First-principles data

1. layered lithium nickelate (space group R-3m): GGA-PBE atomic volume 9 Å³ per atom
2. orthorhombic SnCoH3 (space group Cmcm): MACE-MPA-0 (machine-learned potential) atomic volume 12 Å³ per atom
3. tetragonal silver zinc tin sulfide (space group I-42m), +1.5% (110) biaxial strain: GGA-PBEsol atomic volume 23 Å³ per atom
4. orthorhombic GeSc2SeTe3 (space group Imm2), uniaxially strained by +3% along [010]: LDA atomic volume 26 Å³ per atom
5. monoclinic LiV2O4 (space group P2_1/m): vdW-DF atomic volume 11 Å³ per atom [measured: LiV2O4 (Fd-3m): volume 10.00 Å³/atom (295 K, diffraction)]
6. SnGe3Si2N8 (space group Pm): SevenNet-0 (machine-learned potential) atomic volume 13 Å³ per atom
7. tetragonal BaSrZr2O6 (space group P4/mmm): PET-OMat-S (machine-learned potential) atomic volume 15 Å³ per atom
8. trigonal Hf3W3Zr2C4 (space group P3m1), +3.6% (0001) biaxial strain: PET-MAD-S 1.6 (machine-learned potential) atomic volume 16 Å³ per atom
9. tetragonal GeBiSbS4 (space group I-4m2): MACE-MPA-0 (machine-learned potential) atomic volume 24 Å³ per atom
10. monoclinic Co2NiAl4 (space group Cm): GGA-PBEsol atomic volume 12 Å³ per atom
11. rhombohedral Mo2Zr2TiN5 (space group R-3m): GGA-PBEsol atomic volume 10 Å³ per atom
12. tetragonal Hf2Ta3Nb2C7 (space group I4mm), -1% (001) biaxial strain: MACE-MPA-0 (machine-learned potential) atomic volume 11 Å³ per atom
13. WZ indium(III) phosphide: AM05 atomic volume 26 Å³ per atom [measured: InP (F-43m): volume 25.03 Å³/atom (diffraction)]
14. orthorhombic Ag4Sn (space group Ccce): MACE-MPA-0 (machine-learned potential) atomic volume 21 Å³ per atom
15. orthorhombic silver(I) sulfide (space group Cmcm), +1.2% (100) biaxial strain: GGA-PBEsol atomic volume 20 Å³ per atom [measured: unstrained Ag2S (P21/c): volume 17.97 Å³/atom (diffraction)]
16. trigonal CdZnSeTe (space group P3m1): r²SCAN atomic volume 29 Å³ per atom
17. CSi7 (space group Pm): GFN1-xTB (tight binding) atomic volume 19 Å³ per atom
18. CaTiCl5 (space group C2/c): PET-OMat-S (machine-learned potential) atomic volume 27 Å³ per atom
19. trigonal Bi8Se3P (space group P3m1): rVV10 atomic volume 32 Å³ per atom
20. tetragonal CoNiSi4 (space group P4/mmm), uniaxially strained by -0.75% along [001]: GGA-PBE atomic volume 13 Å³ per atom
21. trigonal Zn4S3Se (space group P3m1): GGA-PBE atomic volume 21 Å³ per atom
22. trigonal germanium(IV) nitride (space group P31c): GGA-PBE atomic volume 13 Å³ per atom
23. rhombohedral GaAlNAs (space group R3m): LDA atomic volume 16 Å³ per atom
24. Li4BaN2 (space group I41/amd), +1% biaxial strain in the (110) plane: PBE+D3(BJ) atomic volume 15 Å³ per atom
25. trigonal HfZrTiN3 (space group P3m1): PET-MAD-S 1.6 (machine-learned potential) atomic volume 11 Å³ per atom
26. trigonal TaSn2S3Se3 (space group P3m1), pressure: 0.5 GPa: LDA atomic volume 21 Å³ per atom
27. tetragonal ZrNi4As2 (space group P4_2/mnm), +1% (001) biaxial strain: GGA-PBEsol atomic volume 13 Å³ per atom
28. D019 Ti3Sn (space group P63/mmc): PET-OMAD-S (machine-learned potential) atomic volume 17 Å³ per atom
29. 2H-CuInO2 (space group P63/mmc), -1.6% biaxial strain in the (11-20) plane: GGA-PBE atomic volume 14 Å³ per atom [measured: unstrained CuInO2 (R-3m): volume 13.60 Å³/atom (diffraction)]
30. SnGe (space group F-43m): r²SCAN atomic volume 29 Å³ per atom
31. Ruddlesden-Popper Sr2ZrO4 (space group I4/mmm): GGA-PBE atomic volume 16 Å³ per atom
32. tetragonal Y2CuO4 (space group I4/mmm): PET-OMat-S (machine-learned potential) atomic volume 13 Å³ per atom